First-principles data

PBEsol+U run on PuO2 (I41/amd) finished: largest atomic spin magnetic moment = 4.207 Bohr magnetons
PBEsol run on CrCdO₆I (P-31m) finished: largest atomic spin magnetic moment = 1.328 Bohr magnetons, total energy with respect to the P312-ordered phase = 156.8 meV/atom
HSE06 run on PuF₃ (plutonium fluoride) (P6₃/mmc), uniaxial strain ε = +2.4% along [11-20] finished: largest atomic spin magnetic moment = 4.451 Bohr magnetons
r²SCAN run on RbFeZn₃F₉ (rubidium iron zinc fluoride) (P-6c2) finished: largest atomic spin magnetic moment = 3.710 Bohr magnetons
HSE06 run on Cu4NiSi2S7 (C2), at 1.5 GPa finished: largest atomic spin magnetic moment = 1.479 Bohr magnetons
r²SCAN run on CsRbNiBr₅ (cesium rubidium nickel bromide) (Imm2), lattice parameters set to CsRbNiCl₅ values finished: largest atomic spin magnetic moment = 0.876 Bohr magnetons
r²SCAN-L run on FeGaO₃ (iron gallium oxide) (P6₃/mmc), +−+− spin arrangement finished: largest atomic spin magnetic moment = 4.052 Bohr magnetons, energy referenced to the calculation started from parallel spins = -3.114 meV per Fe atom; vs experiment: FeGaO3 (Pc2_1n, Pna21): ordered moment = 4.5 μB (for Fe, Fe2 site)
HSE06 run on RbErS₂ (rubidium erbium sulfide) (R-3m), +2% strain along [1-100], no Poisson relaxation finished: largest atomic spin magnetic moment = 2.962 Bohr magnetons
TPSS run on defect chalcopyrite MnGa₂Se₄ finished: largest atomic spin magnetic moment = 4.294 Bohr magnetons; vs experiment: ordered moment = 4.8 μB (for Mn, neutron powder diffraction at 4.2 and 3 K)
HSE06 run on Sn3VSe3Te5 (P3m1), on the lattice of Mo3VSe3Te5 finished: largest atomic spin magnetic moment = 1.382 Bohr magnetons
HSE06 run on Ga2CrTeO8 (Cmmm), -2.4% biaxial strain in the (001) plane finished: largest atomic spin magnetic moment = 2.104 Bohr magnetons
r²SCAN run on Cs₂RuF₆ (cesium ruthenium fluoride) (P-3m1) finished: largest atomic spin magnetic moment = 1.327 Bohr magnetons
HSE06 run on GdNbO₄ (gadolinium niobium oxide) (I4₁/a), under biaxial strain of -1.2% in the (001) plane finished: largest atomic spin magnetic moment = 6.842 Bohr magnetons
optB88-vdW run on MnGe2SSe2 (Imm2) finished: largest atomic spin magnetic moment = 4.238 Bohr magnetons
HSE06 run on Fe₈GaN₄ (iron gallium nitride) (I4/m) finished: largest atomic spin magnetic moment = 3.156 Bohr magnetons
HSE06 run on CuGeF₄ (C2/c), under an applied pressure of 3 GPa finished: largest atomic spin magnetic moment = 0.825 Bohr magnetons
HLE17 run on CaMgV₄O₁₀ (calcium magnesium vanadium oxide) (Amm2) finished: largest atomic spin magnetic moment = 1.135 Bohr magnetons
PBEsol run on CuAlF₆ (copper aluminum fluoride) (P-3), -2.4% biaxial strain parallel to (0001), zero out-of-plane strain (remark: doubtful) finished: largest atomic spin magnetic moment = 0.965 Bohr magnetons, energy relative to the unstrained structure = 4.535 meV/atom, average in-plane normal stress (+ tensile, − compressive) = -2.195 GPa
revTPSS run on Rb₂MnBr₄ (rubidium manganese bromide) (Fmmm), uniaxial strain ε = +2% along [001] finished: largest atomic spin magnetic moment = 4.346 Bohr magnetons
HSE06 run on ilmenite-type NiTiO₃ finished: largest atomic spin magnetic moment = 1.720 Bohr magnetons; vs experiment: ordered moment = 2.2 μB (trigonal, for Ni, 4.2 K)
r²SCAN+SOC run on RbCeS₂ (rubidium cerium sulfide) (R-3m) finished: largest atomic spin magnetic moment = 0.975 Bohr magnetons, maximum absolute m_orb over all atomic sites = 0.191 Bohr magnetons
vdW-DF2 run on NiMoF₆ (nickel molybdenum fluoride) (R-3) finished: largest atomic spin magnetic moment = 1.577 Bohr magnetons
HISS run on HfVS₄ (hafnium vanadium sulfide) (P-3m1) finished: largest atomic spin magnetic moment = 1.118 Bohr magnetons
SCAN run on Mg₂MnWO₆ (magnesium manganese tungsten oxide) (P2₁/c), antiferromagnetic order between adjacent (001) planes finished: largest atomic spin magnetic moment = 4.421 Bohr magnetons
rVV10 run on Sr-Mn-Bi compound SrMnBi₂ (I-4m2), under an applied pressure of 6 GPa finished: largest atomic spin magnetic moment = 3.433 Bohr magnetons; vs experiment: SrMnBi2 (I4/mmm): ordered moment = 3.75 μB (for Mn, at 10 K, by neutron diffraction, on a single crystal)
PBEsol+SOC run on CaEuFe₄Si₄ (calcium europium iron silicide) (Cmmm), -3% biaxial strain parallel to (010), zero out-of-plane strain finished: largest atomic spin magnetic moment = 6.295 Bohr magnetons, maximum absolute m_orb over all atomic sites = 0.522 Bohr magnetons
OFR2 run on MnAsS₄ (C2/m), parallel spin alignment finished: largest atomic spin magnetic moment = 2.547 Bohr magnetons
r²SCAN run on MnNiGe (P63/mmc), spins up-down-up-down finished: largest atomic spin magnetic moment = 3.732 Bohr magnetons
HSE06 run on Mn₂V₃AlS₈ (manganese vanadium aluminum sulfide) (R-3m), lattice parameters set to Mn₂Cr₃AlS₈ values finished: largest atomic spin magnetic moment = 4.387 Bohr magnetons
r²SCAN+rVV10 run on C₄H₁₆Cl₄FeN₂ (P2₁/c) finished: largest atomic spin magnetic moment = 3.482 Bohr magnetons
HSE06 run on V₂CrTe₆ (vanadium chromium telluride) (C2/m) finished: largest atomic spin magnetic moment = 3.229 Bohr magnetons
r²SCAN run on UGa (Cmmm), started as Cmmm (remark: doubtful) finished: largest atomic spin magnetic moment = 2.399 Bohr magnetons